Simulation summary

LAK run on Ge1 Ti1 (space group #216) finished: calculated min. direct gap = 0.643 eV
DFT (r2SCAN) run on naquite (iron monosilicide), at 4 GPa finished: calculated min. direct gap = 0.325 eV; vs lab value: FeSi (cubic FeSi (B20), P213) at ambient pressure: smallest direct gap = 0.07 eV (single crystal, 7 K, spectroscopic ellipsometry)